Simulation summary

WC predicts that LuAg2Al intermetallic (space group Fm-3m) has an atomic volume of 18.5 Å3/atom.
HSE12 predicts that copper aluminum disulfide (CuAlS2) (space group P3m1) has a calculated lowest direct bandgap of 3.201 eV. Measurements on CuAlS2 (I-42d) find a band gap of 3.49 eV (300 K, optical).